DFT results

formula; space group; case; theory; result; experimental value
Hf5Si4; Pnma; -; r²SCAN; "density 10.49 g/cm³; energy above competing phases 13 meV/atom; cohesive energy 6.45 eV/atom; states at Fermi level 0.44 per eV per atom"; -
GaAl4P5; Cmc21; Be on Al's site; the study of a defect (r2SCAN, against HSE06's band edges); defect's formation energy in mid-gap, under the growth that favours it 0.14 eV; -
Mo2GeB2; P4/mbm; -; r²SCAN; volume 11.0 Å³ per atom; -
Na4Mg2Al20O33F2; R-3m; -; r²SCAN; "density 3.13 g/cm³; cohesive energy 6.06 eV/atom"; -
rutile germania; -; -; DD-r2SCANH with spin-orbit coupling; computed band gap 4.87 eV; band gap 4.68 eV (rutile, 10 K, optical absorption)
Cu4MgO5; I4/m; -; r2SCAN+rVV10; "largest atomic moment 0.58 μB; magnetisation 0.00 T; lead of parallel spins over the best other order -38.8 meV per magnetic atom"; -
Sb3AsI12Br8Cl24; P-1; -; r²SCAN; electronic permittivity by r2SCAN 4.85; -
W7Re2B4C7; P3m1; -; r²SCAN; "shear modulus 295 GPa; Young's modulus 707 GPa"; -
Be2GaVN4; I-42m; -; r²SCAN; computed least direct gap 2.84 eV; -
LiAgF4; P21/c; (001) surface; r2SCAN+rVV10; "semilocal electron affinity 7.12 eV; semilocal ionisation energy 8.70 eV"; -
Ti2Zn5Al; I4/mmm; -; r²SCAN; net magnetic moment 0.00 μB per atom; -
Yb(OH)Cl; P6_3mc; -; r2SCAN+rVV10; formation energy -2.32 eV per atom; -
Ca2Ag2Bi2Ge2(OH)2S7; P2_1/m; -; r2SCAN+rVV10; "density 5.20 g/cm³; energy above competing phases 95 meV/atom; cohesive energy 3.88 eV/atom"; -
Ta14S29; P1; -; r2SCAN+rVV10; volume 20.6 Å³ per atom; -
CsTaMoSe2S2; Pmm2; neutral missing selenium atom; r2SCAN+rVV10; change of the net moment by a vacancy 0.00 μB; -
Sc6WN8 (111) surface; Fm-3m; -; LDA; surface energy 2.53 J/m²; -